Calculated properties

gadolinium palladium phosphide (Gd$_3$Pd$_7$P$_4$) [C2/m, #12] by r2SCAN -> electrons per atom (filled shells, P 3p) 3.7, band centre from the Fermi level (filled shells, P 3p) -4.06 eV
BaGeO$_3$ [P$\bar{1}$, #2] by HSE06 -> calculated band gap 5.24 eV
AgCuGaInTe$_4$ [I$\bar{4}$, #82] by HSE06 -> calculated least direct gap 1.10 eV, calculated band gap with spin-orbit coupling 0.87 eV, calculated least direct gap with spin-orbit coupling 0.87 eV
cerium magnesium arsenide (Ce$_6$Mg$_{23}$As) [Fm$\bar{3}$m, #225] by r2SCAN -> plasma frequency 1.97 eV, rms Fermi velocity 2.46 ×10⁵ m/s, resistivity times mean free path 36.5 ×10⁻¹⁶ Ω m², spin polarisation of current -11 %
VPtB [Cmcm] by r2SCAN -> reflectance (450 nm) 58 %, reflectance (550 nm) 61 %, reflectance (633 nm) 61 %, reflectance (650 nm) 62 %
Ca$_2$Cu$_2$Zn intermetallic [Immm, #71] by r2SCAN -> electrons per atom (filled shells, Cu 3d) 9.8, band centre from the Fermi level (filled shells, Cu 3d) -3.07 eV, electrons per atom (filled shells, Zn 3d) 10, band centre from the Fermi level (filled shells, Zn 3d) -7.28 eV
Rb2SrPaSe4 [P2/m] by r2SCAN+rVV10 -> net magnetic moment 0.00 μB per atom
Cu$_2$Au$_5$Ga intermetallic [I4/mmm, #139] by r2SCAN -> interband ε2 (3 eV) 8.0, interband ε2 (5 eV) 5.4
samarium telluride (SmTe$_3$) [Cmcm, #63] by HSE06 (remark: 4f levels left out) -> calculated band gap 0.00 eV
Yb2(SeO4)3 [P21/c] by r2SCAN -> distance to the next valence band of its spin 0.00 eV, distance to the valence top of the other spin 0.37 eV
BiMg2CrO6 [Cmcm] by r2SCAN+U -> magnetisation 0.088 T
chromium vanadium sulfide (CrV$_2$S$_6$) [P2/c, #13] by r2SCAN+rVV10 shifted to the HSE06 gap -> refractive index at 589 nm (at 44° from c) 3.26, refractive index at 589 nm (along b) 3.26, refractive index at 589 nm (at 25° from a) 3.17
Mn3Al4Si2 [C2] by r2SCAN -> elastic constant (C44) 59.1 GPa, elastic constant (C55) 70.0 GPa, elastic constant (C66) 77.2 GPa, elastic constant (C15) 4.1 GPa, elastic constant (C25) -8.4 GPa, elastic constant (C35) -0.4 GPa
La2IrPdC [P4/mmm] by r2SCAN -> resistivity times mean free path along worst axis 22.9 ×10⁻¹⁶ Ω m²
Br$_7$STi$_3$ [P3m1, #156] by r2SCAN+U+rVV10 -> effective density of valence states at 300 K 3e+20 per cm³, distance to the next valence band of its spin 0.02 eV, distance to the valence top of the other spin 1.12 eV
Tl2O3 [R-3c] by r2SCAN -> plasma frequency 0.68 eV, rms Fermi velocity 2.38 ×10⁵ m/s, resistivity times mean free path 418 ×10⁻¹⁶ Ω m², lowest plasma frequency 0.67 eV, highest plasma frequency 0.68 eV, resistivity times mean free path along best axis 389 ×10⁻¹⁶ Ω m²
thallium lanthanum bismuth telluride (Tl$_3$La$_2$BiTe$_6$) [C2/m, #12] by r2SCAN+rVV10 -> quadrupole coupling size (Bi) 109 MHz, highest NQR line (Bi) 18.0 MHz
YPd$_5$Ga$_7$ intermetallic [Imm2, #44] by r2SCAN -> plasma frequency 3.21 eV, rms Fermi velocity 4.45 ×10⁵ m/s, resistivity times mean free path 23.8 ×10⁻¹⁶ Ω m², lowest plasma frequency 2.38 eV, highest plasma frequency 4.26 eV, resistivity times mean free path along best axis 15.9 ×10⁻¹⁶ Ω m²
Al$_2$MnS$_3$Se [P1, #1] by r2SCAN -> net magnetic moment 0.00 μB per atom
Zr7Zn [Fm-3m] by r2SCAN -> mean Bader basin volume (Zr) 22.1 Å³, mean Bader basin volume (Zn) 22.7 Å³
ThCu$_5$Sn intermetallic [Pnma, #62] by r2SCAN -> volume 15.8 Å³ per atom
nickel rhodium fluoride (NiRh$_2$F$_{11}$) [Iba2, #45] by r2SCAN+U+rVV10 -> hole mass (along a) 6.0 m_e, hole mass (along c) 20 m_e
BaAu2Sb2 [P4/nmm] by r2SCAN+rVV10 -> interband ε2 (3 eV) 13, interband ε2 (5 eV) 7.4
PdGa$_2$Al intermetallic [Cmcm, #63] by r2SCAN -> absorption of a small sphere in water (400 to 700 nm) 8.9 μm²/μm³, absorption of a small sphere in water (700 to 1350 nm) 3.6 μm²/μm³
Ca$_2$MgNiGa$_6$ intermetallic [P$\bar{3}$m1, #164] by r2SCAN -> mean Bader charge (Ca) 1.36 e, mean Bader charge (Mg) 1.53 e, mean Bader charge (Ni) -0.71 e, mean Bader charge (Ga) -0.59 e
Y$_4$CuAl$_3$ intermetallic [P4/mmm, #123] by r2SCAN -> mean interband ε2 from 800 to 2500 nm 27
C$_8$H$_{10}$O$_3$ [P2$_1$, #4] by r2SCAN+rVV10 -> formation energy -0.30 eV per atom
K2IrCuH6 [P-3m1] by r2SCAN -> mean Bader basin volume (K) 22.2 Å³, mean Bader basin volume (Ir) 19.3 Å³, mean Bader basin volume (Cu) 16.7 Å³, mean Bader basin volume (H) 9.6 Å³
CaMn$_3$Al$_9$ intermetallic [C2/m, #12] by r2SCAN -> volume 16.0 Å³ per atom
C15H16ClCuN3O2 [P-1] by r2SCAN+rVV10 -> field gradient Vzz (Cu) -9.86 ×10²¹ V/m², field gradient's asymmetry (Cu) 0.33, quadrupole coupling size (Cu) 52.5 MHz, highest NQR line (Cu) 26.7 MHz, field gradient Vzz (Cl) 11.4 ×10²¹ V/m², field gradient's asymmetry (Cl) 0.16
barium niobium nitride (Ba$_5$NbN$_5$) [Pbcm, #57] by r2SCAN shifted to the HSE06 gap -> refractive index at long wavelengths 2.51, electronic permittivity 6.29, refractive index at 589 nm 2.76, birefringence at long wavelengths 0.021, birefringence at 589 nm 0.036, onset of direct absorption at 1 per μm 2.43 eV
CuC$_5$N$_2$H$_5$I [P$\bar{1}$, #2] by r2SCAN+rVV10 -> volume 11.7 Å³ per atom [experiment: volume = 12.04 Å³/atom (200 K, diffraction)]